2H-GaS
functional: GW (G0W0@PBE)
calculated band gap: 2.33 eV
experiment: band gap = 2.5 eV

Ge3 Pb1 Si2 (Cm, No. 8), ε_biax = +1.5% in the (100) plane
functional: DFT-PBEsol
a-axis lattice constant: 17.74 Å
unit cell dimension b: 4.115 Å
unit-cell parameter c: 8.348 Å
mass density: 5.405 g cm⁻³
average nearest-neighbor distance: 2.457 Å
shortest Pb–neighbor distance in the first coordination shell: 2.645 Å

Ag1 Bi1 O2 (C2/m, No. 12), uniaxial [001] strain of +2.4%
functional: AM05
calculated min. direct gap: 2.025 eV

Al4 P3 Sb1 (Cm, No. 8)
functional: LAK
calculated band gap: 1.31 eV

Ge2 O8 Si1 Sn1 (Pmmm, No. 47)
functional: mBJ
calculated band gap: 3.06 eV

C12 Li1, nanosheet
functional: DFT (LDA)
D(E) averaged from about 0.2 eV below to about 0.2 eV above EF: 0.169 states/eV per atom

WP (I41md), +2% uniaxial strain along [100]
functional: SevenNet-0 (machine-learned potential)
energy difference ΔE with respect to the unstrained lattice: 1.307 meV per atom
longitudinal stress in uniaxial tension (+) or compression (−): 1.433 GPa

O2 Ti1 (P6₂22, No. 180), ε_biax = -3% in the (112̄0) plane
functional: DFT-PBEsol
calculated min. direct gap: 3.584 eV
experiment: unstrained O2 Ti1 (anatase, I41/amd): smallest direct gap = 3.5 eV

Ge1 Si1 V1 (I4mm, No. 107)
functional: DFT-PBE
remark: doubtful: it includes the strain energy of another functional's geometry
ΔHf: -0.23 eV per atom

wurtzite InSb
functional: DFT-HSE06
calculated min. direct gap: 0.307 eV
experiment: InSb (cubic, F-43m): band gap = 0.18 eV (300 K)

C2 Hf1 P3 Zr4 (R3̄m, No. 166)
functional: DFT-PBEsol
V/N: 15.7 Å3/atom

CaF2-type CoSi₂, ε_biax = -1.5% in the (001) plane
functional: GFN1-xTB (tight binding)
V/N: 13.6 Å3/atom
experiment: unstrained CoSi2 (Fm-3m): volume = 12.87 Å³/atom (diffraction)

Pb2InTaO6 (P4/mmm)
functional: r2SCAN+rVV10
remark: doubtful
effective mass of electrons: 0.48 mₑ

N2 Nb1 Ru1 (Pmm2, No. 25)
functional: DFT-PBEsol
mass density: 8.805 g cm⁻³
average nearest-neighbor distance: 2.123 Å
a-axis lattice constant: 2.824 Å
unit cell dimension b: 2.885 Å
unit-cell parameter c: 5.139 Å
average of the 6 shortest interatomic distances from the Ru site: 2.260 Å

C3 Ge2 Sn1 (Imm2, No. 44)
functional: HSE06@PBE
calculated band gap: 2.09 eV

C1 N2 Ti2 V1 (P3̄m1, No. 164), uniaxial [0001] strain of -1.6%
functional: GFN1-xTB (tight binding)
V/N: 8.7 Å3/atom